DFT results

crystal, symmetry, system, expt., method, volume [Å³/atom]
Cr4Sn3(CPO4)(PO4)7, Cm, -, -, r2SCAN+U, 11.8
ErCuW2O8, P2/c, -, -, r²SCAN, 12.0
Ta5Te2, I4/mmm, -, -, r2SCAN+rVV10, 21.1
Sr2IrO3, Immm, -, -, r²SCAN, 15.1
cadmium perrhenate, P-3m1, -, -, rev-vdW-DF2, 17.5
BaLa2ZnS5, I4/mcm, -, volume = 24.20 Å³/atom (diffraction), r²SCAN, 24.4
delafossite AgCoO2, R-3m, no spin, -, r²SCAN, 10.9
BTe, P63/mmc, -, -, r2SCAN+rVV10, 20.8
YZn2, Fd-3m, -, -, r2SCAN+rVV10, 18.5
ZrGeTe, P4/nmm, -, volume = 21.42 Å³/atom (diffraction), r²SCAN, 23.9
Na8Cu5O10, Cm, -, -, r²SCAN, 13.0
OsGa3, P4_2/mnm, -, -, r²SCAN, 17.8